DFT results

Formula	Symmetry	Case	experiment	Method	Remark	Result
cubic dipotassium hexabromorhenate	No. 225	+1% biaxial strain in the (111) plane	unstrained K2ReBr6 (Fm-3m): volume = 31.65 Å³/atom (diffraction)	MACE-MPA-0 (machine-learned potential)	not the ground state	cell volume per atom 35 Å3/atom
ordered Ga2Se1.5Te1.5	No. 10	-	-	PBE+D3(BJ)	-	cell volume per atom 24 Å3/atom
Sc2Y2AlN5	R3m	-	-	PET-OMAD-S+D3(BJ) (machine-learned potential)	-	Hill-averaged shear modulus GH 135.9 GPa; VRH Young's modulus 331.1 GPa; elastic constant C11 372.8 GPa; elastic constant C12 117.4 GPa; elastic constant C13 94.16 GPa; elastic constant C33 408.3 GPa
Hf2ZrTiO8	No. 8	at 8 GPa	-	r2SCAN	-	a 10.81 Å; lattice parameter b 3.915 Å; c-axis lattice parameter 7.807 Å; ρ_calc 6.712 g/cc; mean nearest-neighbour (NN) spacing 1.983 Å; shortest O–neighbor distance in the first coordination shell 1.917 Å
CoCl2 (cobaltous chloride)	-	2D sheet, +0.5% uniaxial strain in its plane, at right angles to a shortest lattice vector	-	PBE	-	mean nearest-neighbour (NN) spacing 2.440 Å; distance between the outermost atomic planes 2.649 Å; shortest Cl–neighbor distance in the first coordination shell 2.440 Å; maximum first-shell Cl–neighbour separation r_max 2.449 Å; in-plane lateral strain -0.139 %
WMoSe2Te2	No. 187	+2.4% biaxial strain in the (0001) plane, other dimensions held	-	MACE-MPA-0+D3(BJ) (machine-learned potential)	-	strain energy Es 14.36 meV atom⁻¹; average of the two in-plane principal stresses (tension taken as positive) 4.184 GPa
ordered GaTe0.5Se0.5	No. 156	-	-	r²SCAN+D3(BJ)	-	cell volume per atom 27 Å3/atom
anatase titanium(IV) oxide	No. 141	-	smallest direct gap = 3.5 eV (anatase)	PBE	-	theoretical smallest direct gap 2.401 eV
CrBr3 (chromic bromide)	-	2D sheet	-	PBEsol	-	largest single-site spin moment (m_max) 2.850 Bohr magnetons
CoNiSi2	Pmn21	-	-	LDA	-	maximum first-shell Co–neighbour separation r_max 2.691 Å
TiMo3Se8	No. 44	-	-	LDA	doubtful: it includes the strain energy of another functional's geometry	heat of formation -0.8 eV atom⁻¹
Cu2InAlO4	No. 164	-2% biaxial strain in the (10-10) plane	-	PET-OMAD-S+D3(BJ) (machine-learned potential)	-	lowest zone-center optical phonon frequency (negative if imaginary) 20.41 1/cm
SnCdSeTe	-	2D sheet	-	PBE	doubtful	ionization potential (IP) 4.5 eV
ordered Mg0.5Zn0.5O	No. 8	+4.5% uniaxial strain along [001], other dimensions held	-	PW91	doubtful: it includes the strain energy of another functional's geometry	strain energy Es 11.53 meV atom⁻¹
ZrTiSeS3O2	-	2D sheet, +1% biaxial strain in its plane	-	HSE06	doubtful	E_vac − E_CBM 4.2 eV
CoFe7N2	P4/mmm	-	-	SevenNet-l3i5 (machine-learned potential)	-	heat of formation 0.0 eV atom⁻¹